Simulation summary

- La2In2Se5S in Cm: rVV10 electron effective mass 0.41 electron masses
- ZrIrP in F4̄3m: PBEsol electron effective mass 0.20 electron masses
- MgPbSe₂ in P3̄m1: HSE06 electron effective mass 0.26 electron masses
- CuAu-ordered CuInS2 in P-4m2: HSE06 electron effective mass 0.15 electron masses; vs experiment: CuInS2 (I-42d): electron mass = 0.16 m_e
- Cs2Mg2SbBi in P4mm: r2SCAN+rVV10 electron effective mass 0.30 electron masses
- In₂CdF₄ in I4/mmm: r2SCAN+rVV10 electron effective mass 0.27 electron masses
- ordered NaSe₀.₂₅S₀.₇₅ in P3m1: PBEsol electron effective mass 0.41 electron masses
- Ca₂AuO₂I in R3̄m: r2SCAN electron effective mass 0.58 electron masses
- LiAgAl2Te4 in I-4: PBEsol electron effective mass 0.17 electron masses
- SnGeSe4 in P-42c: WC (remark: doubtful: the gap is so narrow that the bands may be inverted) electron effective mass 0.11 electron masses
- ZnGeSe₂ in R3m: rev-vdW-DF2 electron effective mass 0.18 electron masses
- Ir₂BiSbP₂ in P2₁: HSE06 electron effective mass 0.42 electron masses
- NaBC in P6̄m2: PBEsol electron effective mass 0.33 electron masses
- Ga4AlPAs4 in R3m: r2SCAN electron effective mass 0.09 electron masses
- Ba₂AgSb in R3m: PBEsol electron effective mass 0.39 electron masses
- K₄InI₃Br₂ in C2/m: r2SCAN (remark: doubtful) electron effective mass 0.41 electron masses
- Pb₃SSe₂ in P3̄m1: r2SCAN (remark: doubtful) electron effective mass 0.15 electron masses
- Li₆PO₅I in F4̄3m: BLYP electron effective mass 0.54 electron masses
- NaBiZr₂O₆ in R3: WC electron effective mass 0.67 electron masses
- Ba2CdF6 in P-3m1: WC electron effective mass 0.52 electron masses
- Cs₂TiBr₅I in I4mm: HSE06 (remark: doubtful) electron effective mass 2.25 electron masses
- Li2AgF3 in Immm: PBEsol electron effective mass 0.68 electron masses
- TiPtO₄ in I4₁md: LDA electron effective mass 0.93 electron masses
- KAlSe2O8 in C2/m: rMS-RPBEl electron effective mass 0.66 electron masses